Calculated properties

compound; symmetry; system; method; remark; result; observed
Nb2TiAu2; I4/mmm; -; DFT-HSE06; -; enthalpy of formation -0.11 eV per atom; -
tetragonal Zn6SeTe5; P-4m2; -; PET-OMat-S (machine-learned potential); -; "Hill shear modulus 21.47 GPa; Young's modulus (Voigt–Reuss–Hill average) 55.46 GPa; elastic stiffness c11 79.77 GPa; elastic stiffness c12 20.07 GPa; elastic stiffness c13 34.50 GPa; elastic stiffness c33 61.40 GPa"; -
hexagonal La2Ag2SbP; P-6m2; -; DFT-PBEsol; -; "electronic DOS in a window of about ±0.2 eV centered on the Fermi energy 0.880 states/eV per atom; Hill shear modulus 37.89 GPa; Young's modulus (Voigt–Reuss–Hill average) 98.24 GPa; Drude plasma energy ħω_p averaged over directions 3.113 eV; in-plane Drude plasma frequency 3.270 eV; Drude plasma energy ħω_p along the c axis 2.773 eV"; -
orthorhombic Pt5Ga; Cmmm; -; HSE12s; -; lowest zone-center optical phonon frequency (negative if imaginary) 87.08 1/cm; -
tetragonal Zr2As; I4/mmm; uniaxial strain ε = -2% along [001]; PET-OMAD-S (machine-learned potential); without LO-TO splitting; highest phonon wavenumber at q = 0 (without LO–TO splitting) 277 1/cm; -
MgPt5P; P4/mmm; -; DFT-PBEsol; -; electronic DOS in a window of about ±0.2 eV centered on the Fermi energy 0.408 states/eV per atom; -
KGaSSe; C2/m; -; DFT-HSE06; -; theoretical E_gap 2.16 eV; -
hexagonal Hg3SeTe2; P63mc; -; DFT-PBEsol; "doubtful: two programs disagree under PBEsol; metallic, and in good metals electrons carry most of the heat; the lattice part leaves out scattering by electrons, so may be too high"; "κl,avg (300 K) 0.793 W/(m·K); lattice thermal conductivity κL along c at 300 K 0.828 W/(m·K); average lattice thermal conductivity of the isotopically pure crystal at 300 K 0.794 W/(m·K)"; -
Ti3Mo2; R-3m; -1% biaxial strain in the (0001) plane; DFT-r2SCAN; -; atomic volume 16.0 Å³/atom; -
monoclinic Ag2CuGaF6; C2/m; -; r²SCAN+D4; -; enthalpy of formation -1.88 eV per atom; -
hexagonal NbRuB; P-62m; -; DFT-PBEsol; -; B0 297 GPa; -
W3Fe; Fm-3m; -; DFT-PBEsol; not the ground state; ΘD (elastic) 356.2 K; -
CoRhSi4; P4/mmm; -; DFT-r2SCAN; doubtful: the cell and its end members may not have kept one structure; mixing energy relative to CoSi2 and RhSi2 in the Fm-3m structure -8.674 meV per atom; -
orthorhombic Nb3Ru6In2Ga; Immm; -; DFT-PBEsol; -; atomic volume 15.2 Å³/atom; -
trigonal In3AlN3P; P3m1; -; MACE-MPA-0 (machine-learned potential); without LO-TO splitting; highest phonon wavenumber at q = 0 (without LO–TO splitting) 663 1/cm; -
CsBaSbBr6; P312; -; PET-OMAD-S (machine-learned potential); -; atomic volume 45.2 Å³/atom; -
trigonal Nb2Ta4Mo3; P-3m1; -; PET-OMAD-S (machine-learned potential); -; "elastic stiffness c44 52.31 GPa; Hill-averaged Poisson ratio 0.392; speed of sound (longitudinal, polycrystalline) 4.388 km/s; speed of sound (shear waves, polycrystal) 1.851 km/s; ΘD (elastic) 243.7 K"; -
hexagonal Nb3C2P; P63/mmc; -; revTPSS; -; atomic volume 12.6 Å³/atom; -
Mo3Rh2Co; P-6m2; at 4 GPa; DFT-r2SCAN; -; atomic volume 13.9 Å³/atom; -
tetragonal AgMg2GaO4; I-42m; shear strain of +1.12% between the [001] and [100] directions; DFT-r2SCAN; without LO-TO splitting; highest phonon wavenumber at q = 0 (without LO–TO splitting) 651 1/cm; -
TiSiC2; P3m1; -; DFT-PBEsol; -; enthalpy of formation -0.11 eV per atom; -
rhombohedral RbNa2LaI6; R3; -; SevenNet-l3i5+D3(BJ) (machine-learned potential); -; "Hill shear modulus 3.39 GPa; Young's modulus (Voigt–Reuss–Hill average) 9.39 GPa; elastic stiffness c11 19.17 GPa; elastic stiffness c12 13.34 GPa; elastic stiffness c13 10.51 GPa; elastic stiffness c33 16.18 GPa"; -
zircon-type scandium(III) phosphate; -; -; DFT-r2SCAN; -; theoretical E_gap 5.19 eV; optical gap = 7.0 eV (single crystal, excitonic)
ZrSn2SSe5; P3m1; on the lattice of TiSn2SSe5; HSEsol; -; theoretical E_gap 0.69 eV; -
cubic Nb3Fe; Fm-3m; lattice parameters set to Nb3Ru values; HISS; -; lowest zone-center optical phonon frequency (negative if imaginary) 94.82 1/cm; -
monoclinic AuSbTe; C2/c; -; DFT-r2SCAN; doubtful: two programs disagree under PBEsol; atomic volume 28.4 Å³/atom; -
YAgPb2S4; P2/m; on the lattice of YAgSn2S4; TM; -; theoretical Eg^dir 1.240 eV; -
Y3Sc2InN6; C2/m; -; r²SCAN+D3(BJ)-ATM; without LO-TO splitting; highest phonon wavenumber at q = 0 (without LO–TO splitting) 604 1/cm; -
AuInBi; P63mc; -; r²SCAN+rVV10; -; enthalpy of formation -0.06 eV per atom; -
rhombohedral BaPdAgZn; R3m; -; MACE-MPA-0 (machine-learned potential); -; "Hill shear modulus 17.20 GPa; Young's modulus (Voigt–Reuss–Hill average) 45.07 GPa; elastic stiffness c11 78.75 GPa; elastic stiffness c12 38.94 GPa; elastic stiffness c13 19.37 GPa; elastic stiffness c33 55.59 GPa"; -
monoclinic TaNbWSi6; P2; -; DFT-r2SCAN; -; electron-phonon resistivity at 300 K 43.7 uOhm cm; -
D022 VNi3; I4/mmm; -; HSEsol; without LO-TO splitting; highest phonon wavenumber at q = 0 (without LO–TO splitting) 296 1/cm; -